Calculated properties

| Compound | Space group | Case | experiment | Method | Remark | Volume per atom [A^3/atom] |
|---|---|---|---|---|---|---|
| AlAsV₆ | Pm3̄, no. 200 | - | - | PBE | - | 13.7 |
| ordered MoSe₀.₅Te₁.₅ | P3m1, no. 156 | uniaxial strain ∥ [112̄0]: +1% | - | PET-MAD-S 1.6+D3(BJ) (machine-learned potential) | - | 24.4 |
| hcp Nb | P6₃/mmc, no. 194 | - | Nb (Im-3m): volume = 18.56 Å³/atom (diffraction) | PBE | - | 18.9 |
| ordered Hf₀.₅Ti₀.₅C | P4/mmm, no. 123 | - | - | r2SCAN | - | 11.4 |
| LiNa₅Se₆ | P6̄2m, no. 189 | - | - | PBEsol | - | 24.3 |
| InGa4N5 | I-4m2 | - | - | PET-OMat-S (machine-learned potential) | - | 12.6 |
| ordered NiGe₀.₂₅Si₀.₇₅ | Pm, no. 6 | uniaxial strain ∥ [001]: +0.75% | - | MACE-MPA-0 (machine-learned potential) | - | 12.5 |
| zinc-blende BP | - | -3% isotropic strain within the (111) plane | unstrained BP (F-43m): volume = 11.77 Å³/atom (diffraction) | PBEsol | - | 10.9 |
| O₃SnZn | R3c, no. 161 | - | - | rigid-ion Morse (force field) | - | 11.0 |
| C₂O₆Si | C222, no. 21 | - | - | PBEsol | - | 9.9 |
| Hf3Zr2N5 | R-3m | -0.75% biaxial strain in the (0001) plane | - | PBEsol | - | 11.4 |
| CoIr | R3̄m, no. 166 | -2.25% isotropic strain within the (0001) plane | - | SevenNet-l3i5 (machine-learned potential) | not the ground state | 12.3 |
| O₂PbSTi | P4mm, no. 99 | at p = 10 GPa | - | PW91 | - | 15.3 |
| ordered Ge₀.₂₅Si₀.₇₅ | P3m1, no. 156 | -1.2% isotropic strain within the (0001) plane | - | CHGNet 0.3.0 (machine-learned potential) | - | 20.9 |
| Ge₂O₈SiSn | P1̄, no. 2 | -0.5% isotropic strain within the (001) plane | - | BLYP | - | 10.2 |
| Cd3InAlO6 | R3m | - | - | PBEsol | - | 14.1 |
| ZrHfO4 | Pnc2 | - | - | MACE-MPA-0+D3(BJ) (machine-learned potential) | - | 12.5 |
| O₃Y₂ | R3̄c, no. 167 | -1.6% isotropic strain within the (112̄0) plane | unstrained O3Y2 (Ia-3): volume = 14.89 Å³/atom (diffraction) | WC | - | 14.1 |
| Al6P5As | P-4m2 | at 1 GPa | - | GFN1-xTB (tight binding) | - | 21.2 |
| ordered Mg₀.₅Zn₀.₅O | P3m1, no. 156 | uniaxial strain ∥ [0001]: +0.8% | - | PBE | - | 12.3 |
| ordered Ge₀.₈₇₅Si₀.₁₂₅ | Pmm2, no. 25 | -3% isotropic strain within the (100) plane | - | PET-MAD-S 1.6 (machine-learned potential) | - | 21.6 |
| Co₃Fe₅ | Cmmm, no. 65 | +1.5% isotropic strain within the (001) plane | - | MEAM (force field) | - | 11.7 |
| Cd₅OSe₄ | I4/mmm, no. 139 | - | - | MACE-MPA-0 (machine-learned potential) | - | 22.0 |
| ClMgPV | P4/mmm, no. 123 | -1.5% isotropic strain within the (001) plane | - | SevenNet-l3i5 (machine-learned potential) | doubtful: it relaxed to a cell whose proportions differ from the given one's by over 8% | 18.4 |
| ordered Ge₁.₅Si₁.₅N₄ | R3̄m, no. 166 | uniaxial strain ∥ [0001]: -1.2% | - | PET-OMAD-S (machine-learned potential) | - | 9.0 |
| CaHg₂Sb₂ | I4/mmm, no. 139 | at p = 4 GPa | - | PET-MAD-S 1.6 (machine-learned potential) | doubtful: it relaxed to a cell whose proportions differ from the given one's by over 8% | 27.0 |
| Co4Pt3Pd | Pmmm | - | - | EAM (force field) | - | 12.9 |
| AlB₄P₅ | Cm, no. 8 | - | - | PBEsol | - | 13.1 |
| AlGa₃In₄N₈ | P3m1, no. 156 | -1% isotropic strain within the (112̄0) plane | - | MACE-MPA-0 (machine-learned potential) | - | 13.6 |
| Cu2ZnGeTe4 | I-42m | at 4 GPa | - | PET-OMat-S (machine-learned potential) | - | 26.1 |
| Li₄Mn₅O₁₆Sb₃ | Cm, no. 8 | - | - | PBE+U | - | 11.7 |
| LaAlH6 | R-3m | +0.5% biaxial strain in the (0001) plane | - | rSCAN | - | 9.6 |